First-principles data

Formula; Space group; System; lab value; Functional; Work function Φ [eV]
Ni6SnY12; Im-3; (110)-oriented surface, terminated by half a layer of Sn, with YNi beneath; -; DFT (r2SCAN); 3.51
MoRu3; P6_3/mmc; (10-11)-oriented surface, terminated by 2 Ru, with MoRu beneath; -; DFT (r2SCAN); 4.42
Mn2FeB2; P4/mbm; (110) surface, ending in half a plane of B over Mn; -; DFT (r2SCAN); 4.45
FeNi3; P6_3/mmc; (10-11)-oriented surface, FeNi-terminated, with 2 Ni beneath; -; DFT (r2SCAN); 4.41
ordered Mg0.5Zn0.5Ir2Ga; P4/mmm; (100)-oriented surface, MgIr2Ga-terminated, with Ir2ZnGa beneath; -; DFT (r2SCAN); 4.67
Sc2RuZn2; I4/mmm; (001) surface, ending in Sc over Ru; -; DFT (r2SCAN); 3.23
RhIr3; I4/mmm; (112) surface, ending in RhIr3 over RhIr3; -; DFT (r2SCAN); 5.43
inverse Heusler GaMn2Rh; -; (111)-oriented surface, Mn-terminated, with Rh beneath; -; DFT (r2SCAN); 3.44
CaMg6Sc; P-6m2; (10-11)-oriented surface, ScMg-terminated, with CaMg beneath; -; DFT (r2SCAN); 3.15
CNbTa; P3m1; (0001)-oriented surface, Nb-terminated, with C beneath; -; DFT (r2SCAN); 4.62
CaMg4Sn2; P4_2/mnm; (100)-oriented surface, Mg-terminated, with Mg and Sn beneath; -; DFT (r2SCAN); 3.61
Al8ErFe4; I4/mmm; (110)-oriented surface, terminated by 2 Al, with 2 Al and ErFe2 beneath; -; DFT (r2SCAN); 4.51
CoCu2S8Sn3; R-3m; (01-12)-oriented surface, terminated by half a layer of Cu, with S beneath; -; DFT (r2SCAN); 5.00
Ir3V; Pm-3m; (100)-oriented surface, terminated by 2 Ir, with VIr beneath; -; DFT (r2SCAN); 5.09
Al3Ba4Ge5; P-6m2; (10-10)-oriented surface, terminated by half a layer of Ba, with AlGe3 beneath; -; DFT (r2SCAN); 2.40
Sc4Ir2Cu; R-3m; (01-12) surface, ending in Cu over 2 Sc; -; DFT (r2SCAN); 3.36
MgP4; P2_1/c; (001)-oriented surface, terminated by half a layer of P, with Mg beneath; -; DFT (r2SCAN); 4.67
B4Ga3O12Sr; R32; (01-12)-oriented surface, terminated by half a layer of O, with GaB, half a layer of O and O beneath; -; DFT (r2SCAN); 6.59
B12Zr; Fm-3m; (111)-oriented surface, terminated by 3 B, with Zr beneath; -; DFT (r2SCAN); 5.34
H14Mg3Yb4; P-62m; (20-21)-oriented surface, terminated by 3 H (out of 5 H), with H beneath; -; DFT (r2SCAN); 2.73
HfTiN; Cmmm; (010) surface, ending in Ti2N2 over Hf; -; DFT (r2SCAN); 2.95
CaInPd; Pnma; (001)-oriented surface, Ca-terminated, with Pd beneath; -; DFT (r2SCAN); 3.03
Ir3Ge7; Im-3m; (110) surface, ending in Ge over IrGe2; -; DFT (r2SCAN); 4.59
FeSi-type SbZr; -; (111)-oriented surface, terminated by half a layer of Sb, with Zr beneath; -; DFT (r2SCAN); 3.99
Al8Ca3Sc; R3m; (0001)-oriented surface, Ca-terminated, with Al, Ca, 3 Al and Sc beneath; -; DFT (r2SCAN); 2.76
HfCuGe2; P4/nmm; (112) surface, ending in Ge over Hf2Cu2Ge2; -; DFT (r2SCAN); 4.56
Al2Ca5In; I4/mcm; (110)-oriented surface, Al-terminated, with Ca4Al2 beneath; -; DFT (r2SCAN); 3.75
InNi4Y; F-43m; (100)-oriented surface, terminated by half a layer of Y, with 2 Ni beneath; -; DFT (r2SCAN); 3.17
BaGaInMg2; I4mm; (001)-oriented surface, Ba-terminated, with Ga beneath; -; DFT (r2SCAN); 2.01
CePt; Cmcm; (001) surface, ending in CePt over CePt; -; DFT (r2SCAN); 3.04
Al4Sr; I4/mmm; (101)-oriented surface, Al-terminated, with Al and Al beneath; Al4Sr (body-centred tetragonal, I4/mmm): work function 3.05 eV (film, (001) face, UPS secondary electron cutoff); DFT (r2SCAN); 4.45
filled skutterudite BaGe12Pt4; -; (100)-oriented surface, terminated by Ge (out of 4 Ge), with BaGe4, 4 Ge and 4 Pt beneath; -; DFT (r2SCAN); 3.90